tetragonal MgLi2H4 (I4/mmm) / GW (G₀W₀@r2SCAN) / calculated Eg (direct) 6.516 eV
Zn3Se2Te (Imm2), +3% biaxial strain in the (001) plane, other dimensions held / PBEsol (remark: without LO-TO splitting) / highest phonon wavenumber at q = 0 (without LO–TO splitting) 196 1/cm
rhombohedral Cu2MgTe2 (R-3m) / PET-OMAD-S (machine-learned potential) / lowest optical phonon frequency at Γ (imaginary shown as negative) 36.01 1/cm
BaAuSn (P63/mmc), +1.5% biaxial strain in the (11-20) plane / HSE06 / lowest optical phonon frequency at Γ (imaginary shown as negative) 29.15 1/cm
monoclinic Cd2SnNa2Te4 (C2/m) / PBEsol / heat of formation -0.5 eV atom⁻¹
tetragonal ordered Sr0.75Ca0.25Cl2 (I4/mmm) / r2SCAN / calculated Eg (direct) 5.711 eV
monoclinic BiSb3SeTe5 (Cm) / r2SCAN+D4 / conduction-band effective mass 0.12 m0
rhombohedral Sb2S2Te (R3m) / LDA (remark: doubtful: it includes the strain energy of another functional's geometry) / heat of formation -0.3 eV atom⁻¹
monoclinic Cd2Be3STe4 (Cm) / PBEsol / heat of formation -0.4 eV atom⁻¹
B4PAsSb2 (Amm2) / LDA / hole effective mass (harmonic mean over directions) 0.234 m0
monoclinic InSrClBr2 (P21/m) / vdW-DF3-opt1 / heat of formation -1.9 eV atom⁻¹
BaCaCdSb2 (Cmc21) / PBEsol / heat of formation -0.9 eV atom⁻¹
orthorhombic ordered ZrAl0.5In0.5 (Pmmm) / LAK / N(E) within ~0.2 eV of EF 0.640 states/eV per atom / mean magnitude of the group velocity on the Fermi surface 4.419 10⁵ m/s
tetragonal IrTa8 (I4/mmm) / PBEsol / N(E) within ~0.2 eV of EF 0.858 states/eV per atom
trigonal Mg2Ag2Sr3P4 (P-3m1) / PBEsol / heat of formation -0.9 eV atom⁻¹
trigonal silicon phosphide (SiP) (P-3m1), (0001) in-plane biaxial strain of +1%, no out-of-plane cell relaxation / HSE06+D3(BJ) / calculated energy band gap 1.1 eV; vs observed: unstrained SiP (Cmc21): band gap = 1.71 eV